Calculated properties

Calculations on α-AgGaO2 [R-3m] (-3% uniaxial strain along [0001]) with DFT-LDA yield a volume of 12 Å³/atom. Experiment gives unstrained AgGaO2 (Pna21) a volume of 13.59 Å³/atom (293 K, diffraction).

With DFT (r2SCAN), we obtain for In$_{3}$SnZn$_{2}$ [P4/mmm] a volume of 23 Å³/atom.

With SevenNet-0+D3(BJ) (machine-learned potential), we obtain for AgBrCl$_{3}$Ga [P1] a volume of 28 Å³/atom.

Calculations on VP2 [C2/m] (+1.6% uniaxial strain along [001]) with DFT (r2SCAN) yield a volume of 14 Å³/atom.

With DFT (PBEsol), we obtain for AgNi$_{2}$S$_{4}$V [P-42m] (under uniaxial strain of +1.2% in the [110] direction) a volume of 20 Å³/atom.

Calculations on AlH$_{6}$Ni [R-3] with DFT (PBEsol) yield a volume of 7 Å³/atom.

Calculations on Ti4GeSi7 [P4mm] with rev-vdW-DF2 yield a volume of 15 Å³/atom.

Calculations on Ru2Al3 [I4/mmm] (-1% uniaxial strain along [100]) with hybrid DFT (HSE06) yield a volume of 13 Å³/atom.

With hybrid DFT (HSE06), we obtain for Pb2CdSnTe4 [P4mm] a volume of 32 Å³/atom.

Calculations on La$_{3}$OSn [Pm-3m] (biaxial ε$_{∥}$ = -1.6%, (001) plane) with OFR2 yield a volume of 25 Å³/atom.

Calculations on Cd$_{4}$Mg$_{2}$STe$_{5}$ [P3m1] with PET-OMAD-S (machine-learned potential) yield a volume of 32 Å³/atom.

Calculations on GaNiZn [Amm2] with HSE12s yield a volume of 15 Å³/atom.

With SOGGA, we obtain for AuSbSr$_{2}$ [Fm-3m] a volume of 29 Å³/atom.

With DFT (PBEsol), we obtain for Ga$_{2}$Se$_{2}$Te [I4$_{1}$md] (biaxial ε$_{∥}$ = +4.5%, (100) plane) a volume of 30 Å³/atom. Experimentally, unstrained Ga2Se2Te (I41md) has a volume of 28.26 Å³/atom (diffraction).

Calculations on Al$_{2}$Ga$_{2}$InN$_{5}$ [R3m] with SevenNet-l3i5 (machine-learned potential) yield a volume of 12 Å³/atom.

Calculations on double perovskite strontium aluminum tantalate with vdW-DF-C09 yield a volume of 12 Å³/atom.